1. Ca16IrO32Si7 in Cm: r2SCAN meta-GGA volume 14 Å^3/atom
2. zinc-blende cadmium selenide: r²SCAN+rVV10 volume 28 Å^3/atom [experimental value: CdSe (P63mc): volume = 28.05 Å³/atom (diffraction)]